Calculated properties

formula  symmetry  case  functional  volume [Å³ per atom]  measured
WFe2  P63/mmc  no spin  DFT (r2SCAN)  11.8  -
β-Cl3Mo  -  -  r²SCAN+rVV10  22.6  volume = 22.32 Å³/atom (diffraction)
CoHO2  P212121, orthorhombic  -  DFT (r2SCAN)  6.8  CoHO2 (P63/mmc): volume = 7.77 Å³/atom (diffraction)
zinc chloride ZnCl2  P-31m, trigonal  -  DFT (r2SCAN)  20.1  ZnCl2 (P21/c): volume = 25.33 Å³/atom (diffraction)